ScZrGa<sub>2</sub> (Pmmm, No. 47) | PBEsol | volume 18.1 Å³ per atom
ScInN2 (R3m) | PBE | volume 15.3 Å³ per atom
GeSi<sub>3</sub>O<sub>8</sub> (P3, No. 143), under biaxial strain of -2.4% in the (0001) plane | AM05 | volume 15.2 Å³ per atom
GaAlN<sub>2</sub> (Pm, No. 6) | PET-OMAD-S (machine-learned potential) | volume 10.9 Å³ per atom
InAgO (P-42m, No. 111) | SevenNet-l3i5 (machine-learned potential) | volume 21.3 Å³ per atom
orthorhombic CaCl2 (Pnnm) | PBEsol | volume 27.3 Å³ per atom [measured: volume = 28.09 Å³/atom (diffraction)]
epsilon-TiH<sub>2</sub> (I4/mmm, No. 139) | SevenNet-0 (machine-learned potential) (remark: doubtful: it relaxed to a cell whose proportions differ from the given one's by over 8%) | volume 7.2 Å³ per atom [measured: volume = 7.25 Å³/atom (diffraction)]
In<sub>3</sub>Ga<sub>2</sub>N<sub>3</sub>As<sub>2</sub> (Imm2, No. 44) | PET-OMat-S (machine-learned potential) | volume 18.6 Å³ per atom
GeAs2S2Te2 (I-4m2) | PET-OMat-S (machine-learned potential) | volume 24.0 Å³ per atom
HfNb2MoN4 (P2/m) | WC | volume 10.8 Å³ per atom
AuI (P4<sub>2</sub>/ncm, No. 138), under biaxial strain of +3% in the (001) plane | PBE+D3(BJ) | volume 32.3 Å³ per atom [measured: unstrained AuI (P42/ncm): volume = 32.48 Å³/atom (diffraction)]
GeSi<sub>5</sub>N<sub>8</sub> (I-4, No. 82), under biaxial strain of +1.5% in the (100) plane | PBEsol | volume 10.0 Å³ per atom
MoTa<sub>2</sub> (P-3m1, No. 164) | PBE | volume 17.4 Å³ per atom
C15 MgCu<sub>2</sub>, at 20 GPa | SevenNet-l3i5 (machine-learned potential) | volume 12.3 Å³ per atom [measured: MgCu2 (Fd-3m) at ambient pressure: volume = 14.42 Å³/atom (diffraction)]
ferroelectric NaNO<sub>2</sub> | PBEsol+D3 | volume 12.9 Å³ per atom [measured: volume = 13.92 Å³/atom (diffraction)]
GeSn<sub>2</sub>N<sub>4</sub> (Pm, No. 6) | optB88-vdW | volume 15.5 Å³ per atom